First-principles data

With PBE+U, we obtain for Mn1 O4 Ti1 (#109) a cell volume per atom of 10.2 Å³/atom.
As measured, O2 Zr1 (P21/c) has a volume of 11.88 Å³/atom (diffraction). With PBE, we obtain for O2 Zr1 (#15) a cell volume per atom of 13.3 Å³/atom.
Calculations on Lu3O4Cl (Cm) with HSE06 yield a cell volume per atom of 15.0 Å³/atom.
When B2 C2 La1 (P4/mbm) is measured, the volume is 11.55 Å³/atom (diffraction). Calculations on B2 C2 La1 (#140) with PBE yield a cell volume per atom of 11.6 Å³/atom.
Calculations on Nb1 Pt2 Sc1 Sn2 (#122) with r2SCAN yield a cell volume per atom of 20.8 Å³/atom.
Calculations on Ba1 H6 Y3 (#99) with r2SCAN yield a cell volume per atom of 16.2 Å³/atom.
In experiments on Cd1 S1 (F-43m), the volume is 24.81 Å³/atom (diffraction). With PBE, we obtain for Cd1 S1 (#221) a cell volume per atom of 19.8 Å³/atom.
With r2SCAN+rVV10, we obtain for Rb2AgInCl6 double perovskite (#225) a cell volume per atom of 27.6 Å³/atom.
Calculations on TiFe6Si3 (R3m) with r2SCAN yield a cell volume per atom of 10.8 Å³/atom.
Calculations on Fe3Ti3O10 (Cm) with r2SCAN+U yield a cell volume per atom of 11.6 Å³/atom.
As measured, Ag3 As1 Se3 (R3c) has a volume of 23.06 Å³/atom (diffraction). With r2SCAN+D4, we obtain for Ag3 As1 Se3 (#161) a cell volume per atom of 23.2 Å³/atom.
Calculations on B1 HfC with r2SCAN yield a cell volume per atom of 12.5 Å³/atom.